Computed values

post-aragonite SrCO3 by r²SCAN+rVV10 -> atomic volume 11.4 A^3/atom; vs observed: SrCO3 (Pnma): volume = 12.95 Å³/atom (diffraction)
GaAsSe (space group No. 198) by GGA-PBE -> mass density 5.70 g/cm^3, formation energy ΔEcp relative to the most competing phases 195 meV per atom, cohesive energy (E_coh) 2.95 eV atom⁻¹, density of states at the Fermi level 0.09 per eV per atom
Ra3Ba5Pb4 (space group No. 164) by r²SCAN+rVV10 -> enthalpy of formation -0.66 eV atom⁻¹
Rb2Ac2SeS3 (space group Pm), gap: G0W0, wavelength: 589, thickness: 500 by r²SCAN+rVV10 with independent particles and G0W0's gap, at 589 nm -> sub-direct-gap refractive index n(589 nm) 2.07, refractive-index anisotropy Δn at 589 nm (when below the direct energy gap) 0.090
Li3FePtO5 (space group No. 11) by r²SCAN+U -> atomic volume 9.3 A^3/atom
RbSbBrF3 (space group P-1) by GGA-PBE -> atomic volume 24.6 A^3/atom; vs observed: volume = 22.29 Å³/atom (diffraction)
Th3As2 (space group No. 62), NM calculation by r²SCAN -> atomic volume 28.0 A^3/atom
tetragonal BaCoS2 (space group P4/nmm), double counting: following, kelvin: 600 by PBEsol+DMFT at 600 K, paramagnetic -> DMFT bandgap Eg in the PM phase 1.5 eV, largest persistent on-site moment along one axis in the paramagnetic DMFT solution 2.7 Bohr magnetons, maximum instantaneous local moment along a single axis (DMFT) 2.80 Bohr magnetons
PbTiMoO6 (space group No. 143) by r²SCAN -> enthalpy of formation -2.37 eV atom⁻¹
cubic double perovskite Sr2CoFeO6 by r²SCAN -> enthalpy of formation -2.12 eV atom⁻¹
KMnPO4·H2O (space group Pmn21) by r²SCAN+U+rVV10 -> net spin moment 0.00 μ_B/atom
CoFeO(PO4) (space group No. 74) by r²SCAN -> net spin moment 0.19 μ_B/atom
SrPd3H (space group Pm-3m) by r²SCAN -> atomic volume 15.1 A^3/atom
Ti3Pt4Sb4 (space group I-42m) by r²SCAN -> net spin moment 0.00 μ_B/atom
RbAu4 (space group No. 63) by r²SCAN -> mass density 9.11 g/cm^3, formation energy ΔEcp relative to the most competing phases 72 meV per atom, cohesive energy (E_coh) 3.06 eV atom⁻¹, density of states at the Fermi level 0.24 per eV per atom
Cs2CuAuSe6 (space group C2) by r²SCAN+rVV10 -> net spin moment 0.00 μ_B/atom
LiGaTc2O6 (space group No. 146) by r²SCAN+rVV10 -> maximum on-site magnetic moment 1.60 Bohr magnetons, magnetization 0.00 T, energy of the lowest non-ferromagnetic order relative to the ferromagnetic state -129 meV per magnetic atom
CNCl (space group No. 59) by HSE06+D3 -> enthalpy of formation 0.35 eV atom⁻¹
KNi2BiTe (space group No. 107) by r²SCAN+rVV10 -> enthalpy of formation -0.24 eV atom⁻¹
La3CoO (space group P-3m1) by r²SCAN -> mass density 6.23 g/cm^3, cohesive energy (E_coh) 5.02 eV atom⁻¹, density of states at the Fermi level 0.536 per eV per atom
KNiH3 (space group No. 221) by r²SCAN+rVV10 -> mass density 3.48 g/cm^3, formation energy ΔEcp relative to the most competing phases 130 meV per atom, cohesive energy (E_coh) 2.69 eV atom⁻¹
Li2MgRuSi (space group No. 160) by r²SCAN+rVV10 -> atomic volume 14.1 A^3/atom
Yb3SbN (space group No. 221) by r²SCAN -> mass density 10.06 g/cm^3, cohesive energy (E_coh) 4.00 eV atom⁻¹, density of states at the Fermi level 0.81 per eV per atom
alpha-PbF2 by DD-r²SCANH with spin-orbit coupling -> computed E_gap 6.55 eV; vs observed: PbF2 (CaF2 type, Fm-3m): band gap = 5.0 eV (approximate)